{"compound": "face-centered cubic Ir", "measured": "volume 14.15 Å³/atom (diffraction)", "method": "rev-vdW-DF2", "cell volume per atom [Å³/atom]": 14.4}
{"compound": "Nb5Si3", "space_group": "I4/mcm", "measured": "volume 15.91 Å³/atom (diffraction)", "method": "rev-vdW-DF2", "cell volume per atom [Å³/atom]": 16.1}
{"compound": "Ni₃B", "space_group": "#62", "measured": "volume 9.48 Å³/atom (293 K, diffraction)", "method": "rev-vdW-DF2", "cell volume per atom [Å³/atom]": 9.3}
{"compound": "cubic TiF₃", "measured": "TiF3 (R-3c): volume 14.53 Å³/atom (diffraction)", "method": "rev-vdW-DF2", "remark": "open d shells are described poorly without a U", "cell volume per atom [Å³/atom]": 15.1}
{"compound": "NiAl", "space_group": "Pm-3m", "system": "CsCl type structure", "measured": "volume 11.96 Å³/atom (diffraction)", "method": "PBEsol", "cell volume per atom [Å³/atom]": 11.7}
{"compound": "RuZn₃", "space_group": "#139", "measured": "volume 13.80 Å³/atom (293 K, diffraction)", "method": "rev-vdW-DF2", "cell volume per atom [Å³/atom]": 13.7}
{"compound": "Zr₂Zn", "space_group": "#139", "method": "rev-vdW-DF2", "remark": "has imaginary modes", "cell volume per atom [Å³/atom]": 20.1}
{"compound": "Sc₂C₃", "space_group": "#220", "method": "rev-vdW-DF2", "remark": "has imaginary modes", "cell volume per atom [Å³/atom]": 11.2}